Calculations on Ge<sub>7</sub>Si<sub>5</sub> (Cm) (+1.5% shear strain between [001] and [010]) with mBJ yield a calculated band gap of 0.78 eV.
Calculations on wurtzite indium(III) phosphide with DFT-HSE06 yield a calculated band gap of 1.54 eV. In experiments on InP (P63mc), the band gap is 1.42 eV (nanostructure, 300 K, photoluminescence).
Calculations on high quartz (silicon dioxide) (+3% uniaxial strain along [1-100]) with DFT-HSE06 yield a calculated band gap of 7.26 eV. Experimentally, unstrained SiO2 (phase not stated) has a band gap of 8.8 eV.
Calculations on HfZr2TaN4 (P3m1) (-1.5% biaxial strain in the (0001) plane) with DFT-PBEsol yield a calculated band gap of 0.00 eV.
Calculations on Ti<sub>2</sub>BiLiO<sub>6</sub> (Pmm2) (+2.4% uniaxial strain along [100]) with HSE03 yield a calculated band gap of 3.94 eV.
With r2SCAN+D3(BJ)-ATM, we obtain for GaAl<sub>2</sub>In<sub>9</sub>Te<sub>3</sub>Se<sub>9</sub> (P31m) (-1% biaxial strain in the (0001) plane) a calculated band gap of 1.11 eV.
Calculations on an ultrathin sheet of PtZrSe<sub>2</sub>Te<sub>2</sub> with revTPSS yield a calculated band gap of 0.32 eV.
Calculations on Ru<sub>4</sub>Ge<sub>3</sub>Si (R3) with GW (G0W0 from PBE) (remark: doubtful) yield a calculated band gap of 0.29 eV.